Formula	Space group	System	expt.	Method	Remark	Result
GaB₃N₂As₂	P3m1	-	-	PET-OMAD-S (machine-learned potential)	-	heat of formation -0.05 eV per atom
SrHF	F-43m	-	-	DFT-PBEsol	-	cell volume per atom 16.0 Å3/atom
WNb₂ReS₈	Pmm2	-3% biaxial strain in the (001) plane, other dimensions held	-	r2SCAN+D3(BJ)	-	calculated bandgap energy 0.00 eV
Se3Br	-	sheet	-	DFT-PBE	-	E_vac − EF 5.25 eV
La₃Sc₂N₅	C2/m	+1.5% biaxial strain in the (001) plane, other dimensions held	-	DFT-PBEsol	-	mean nearest-neighbour distance 2.343 Å; shortest Sc nearest-neighbour distance 2.187 Å; maximum first-shell Sc–neighbour separation r_max 2.658 Å
CdZnSe2	P63mc	+3% biaxial strain in the (0001) plane, other dimensions held	-	DFT-PBEsol	-	hole effective mass mh* harmonically averaged over directions 0.170 m₀; total energy per atom referenced to zero strain 15.60 meV/atom; avg. in-plane stress (+ = tension) 3.315 GPa
Hf₂VTiO₈	C222	-	-	DFT-PBEsol	-	cell volume per atom 12.4 Å3/atom
SnPt₂Se₆	P3̄m1	-1.6% uniaxial strain along [1-100]	-	PBE+D3(BJ)	-	mean transverse normal strain 0.679 %
CuIn	R3̄m	at 15 GPa	-	DFT-PBEsol	-	cell volume per atom 15.4 Å3/atom
InAl2GaP3Sb	P1	-	-	SCAN	-	calculated bandgap energy 0.96 eV
PdTe2	P-3m1	-	-	PET-MAD-S 1.6 (machine-learned potential)	doubtful: it includes the strain energy of another functional's geometry	energy relative to the pyrite phase -65.94 meV/atom
BaSrCu2O4	Amm2	+1.6% uniaxial strain along [100], other dimensions held	-	MACE-MPA-0 (machine-learned potential)	-	total energy per atom referenced to zero strain 2.144 meV/atom; stress along the uniaxial loading direction (positive for tension) 2.626 GPa
iron monoboride	Cmcm	-	FeB (Pnma): saturation moment per atom = 0.56 μB (extrapolated to 0 K)	DFT-PBE	-	magnetic moment per atom 0.69 μ_B/atom
Zn₂TeSe	P4̄m2	+1% biaxial strain in the (100) plane, other dimensions held	-	DFT-PBE	-	total energy per atom referenced to zero strain 1.886 meV/atom; avg. in-plane stress (+ = tension) 1.116 GPa
Cs₂FeGaS₄	C2	+3% biaxial strain in the (001) plane, other dimensions held	-	DFT-r2SCAN	-	magnetic moment per atom 0.00 μ_B/atom
NaSrTa₂O₆	Cmmm	+2% biaxial strain in the (001) plane	-	DFT (LDA)	-	maximum first-shell O–neighbour separation r_max 2.005 Å; lattice strain perpendicular to the (001) planes -0.868 %
Ti₃Fe₅	Im3̄m	-	-	DFT-r2SCAN	doubtful	DOS near EF (about ±0.2 eV) 0.456 states/eV per atom; near-EF spin polarization -21.42 %; maximum site-projected spin moment 2.648 μB
WMoS₆	P4/mmm	-	-	PET-MAD-S 1.6 (machine-learned potential)	-	bulk modulus B0 111 GPa
Ni5Zn2Al3	P4/mmm	-	-	PET-OMat-S (machine-learned potential)	-	isotropic shear modulus μ (Hill approximation) 51.25 GPa; modulus of elasticity (Hill average) 138.3 GPa; second-order elastic constant C11 178.2 GPa; second-order elastic constant C12 140.1 GPa; second-order elastic constant C13 145.1 GPa; second-order elastic constant C33 164.9 GPa
LiMgPt₄	P6̄	-	-	MACE-MPA-0 (machine-learned potential)	-	bulk modulus B0 154 GPa
alpha-GeTe	R3m	+1.6% biaxial strain in the (11-20) plane, other dimensions held	unstrained GeTe (R3m): highest zone-centre phonon = 123 cm⁻¹ (Raman)	DFT (LDA)	without LO-TO splitting	maximum zone-center phonon frequency (no LO-TO splitting) 143 cm^-1
In₅PAs₄	I4̄m2	+1.5% uniaxial strain along [110]	-	GFN1-xTB (tight binding)	-	total energy per atom referenced to zero strain 0.580 meV/atom; stress along the uniaxial loading direction (positive for tension) 0.457 GPa
Au2B3	P63/mmc	-	-	DFT-PBE	-	cell volume per atom 12.2 Å3/atom
Cu4InBi	F-43m	-	-	PET-OMat-S (machine-learned potential)	-	cell volume per atom 16.5 Å3/atom
ZnIn2Se4	Aem2	-2.4% biaxial strain in the (001) plane	-	DFT-PBEsol	doubtful	hole effective mass mh* harmonically averaged over directions 0.210 m₀
Sc₂GaBiO₆	Cm	-	-	DFT-PBEsol	doubtful	hole effective mass mh* harmonically averaged over directions 1.632 m₀
mercury(I) chloride	I4/mmm	-	shear modulus = 6.88 GPa (tetragonal, 298 K, Hill average of single-crystal constants, Brillouin scattering elastic constants), C11 = 18.9 GPa, C12 = 17.2 GPa (calomel, single crystal, 293 K)	DFT (LDA)	-	hole effective mass mh* harmonically averaged over directions 0.726 m₀; isotropic shear modulus μ (Hill approximation) 8.91 GPa; modulus of elasticity (Hill average) 24.47 GPa; second-order elastic constant C11 30.87 GPa; second-order elastic constant C12 28.56 GPa
Zr3GeO8	Cmmm	-	-	DFT-PBE	-	hole effective mass mh* harmonically averaged over directions 2.099 m₀; isotropic shear modulus μ (Hill approximation) 97.23 GPa; modulus of elasticity (Hill average) 250.0 GPa; VRH Poisson's ratio 0.286; longitudinal sound velocity vl (polycrystalline) 7.778 km/s
Mg2CdZnO4	P4/mmm	at 3 GPa	-	DFT-PBEsol	without LO-TO splitting	maximum zone-center phonon frequency (no LO-TO splitting) 579 cm^-1
Mg₅Zn₂O₇	C2/m	-	-	PBE+D3(BJ)	doubtful: the cell isn't fully relaxed	cell volume per atom 9.7 Å3/atom
sodium silicide	Fm3̄m	-	NaSi (C2/c): volume = 24.23 Å³/atom (293 K, diffraction)	DFT-PBE	-	cell volume per atom 25.3 Å3/atom
calcium chloride	-	two-dimensional crystal, +1.5% uniaxial strain in its plane, at right angles to a shortest lattice vector	-	DFT-PBEsol	-	calculated bandgap energy 5.73 eV